Compound; Space group; Case; Functional; Remark; Result; experimental value
GeBi2Sb2Te7; P3m1; Zn substituting for Sb (site 2 of 2), 1 in 6; rev-vdW-DF2; -; substitutional energy 0.3 eV; -
ilmenite-type manganese metastannate; R3̄; chromium-for-tin substitution, substituted fraction x = 1/8; r2SCAN; -; "a 5.317 Å; c lattice constant 14.38 Å; mean dopant–neighbour distance over the 6 closest atoms 2.004 Å; relative variation of the volume per atom -2.369 %"; -
trigonal PbSi₅C₆ (101̄0) surface; P31m; 4.8 Å thick; HSE06@PBE; -; IP 5.9 eV; -
InGaSb2; Cm; (010) surface, 8.6 Å film; PBEsol; -; "nearest-neighbor distance averaged over all atoms 2.786 Å; vertical distance between the film's topmost and bottommost nuclei 6.374 Å; minimum nearest-neighbour distance 2.685 Å"; -
hexagonal NaSnP (112̄0) surface; P6₃mc; 7.9 Å thick; r2SCAN; -; electron affinity (EA) 2.6 eV; -
hexagonal boron nitride (BN); P6̄m2; 2D sheet, number of layers: 1; LDA; -; theoretical Eg 4.5 eV; BN (P-6m2): optical gap = 5.83 eV (film, 1 layer, UV-vis absorption)
monoclinic PdPb₂Sn₂ (100) surface; P2/c; 12.0 Å thick; PBEsol; -; WF 3.9 eV; -
tetragonal Ba₂SrTi₃O₉; P4mm; gallium-for-titanium substitution (site 3 of 3), substituted fraction x = 1/6; PBE; doubtful: the moment doesn't fit the electron count, so bands are partly filled on this k-mesh; "total spin magnetic moment of the cell 0.517 μB; maximum spin magnetic moment on a single atom 0.063 μB"; -